Task: estimate the DFT-r2SCAN result for PtLi2In in P4/mmm.
Answer: average volume per atom 15.9 A^3/atom

Task: estimate the HISS+SOC result for Ir1 Sn2 in Fm-3m.
Answer: average volume per atom 20.9 A^3/atom
In the lab, it shows a volume of 21.22 Å³/atom (diffraction).

Task: estimate the r²SCAN-L result for Ga2 Ir1 Sc1 in Cmcm.
Answer: average volume per atom 16.8 A^3/atom

Q: What does PET-OMat-S (machine-learned potential) give for Pt3 Rh1 Zn4 in P4/mmm?
A: The average volume per atom is 14.3 A^3/atom.

Q: What does DFT-r2SCAN give for Al3 Cu1 Ir2 Y3 in P-62m?
A: The average volume per atom is 18.9 A^3/atom.

Task: estimate the DFT (LDA) result for ordered TlGaS1.5Te0.5 in P3m1 (at 1.5 GPa).
Answer: average volume per atom 24.4 A^3/atom

Q: What does DFT-PBEsol give for ordered In0.25Ga0.75N in Amm2?
A: The average volume per atom is 12.4 A^3/atom.

Q: What does rVV10 give for L12 TiPd3 in Pm-3m (+1% biaxial strain in the (001) plane)?
A: The average volume per atom is 15.6 A^3/atom.
Experiment gives unstrained TiPd3 (Pm-3m) a volume of 13.94 Å³/atom (diffraction).

Q: What does DFT-HSE06 give for SrCu2SiAs in I4mm?
A: The average volume per atom is 18.1 A^3/atom.

Q: What does DFT-HSE06 give for Sc5Ga3N8 in P4mm?
A: The average volume per atom is 10.7 A^3/atom.

Task: estimate the SevenNet-0 (machine-learned potential) result for Ir2 Nb1 O8 V1 in Immm.
Answer: average volume per atom 11.3 A^3/atom

Task: estimate the rev-vdW-DF2 result for Ag1 F6 Pt1 Rb1 in P312.
Answer: average volume per atom 19.7 A^3/atom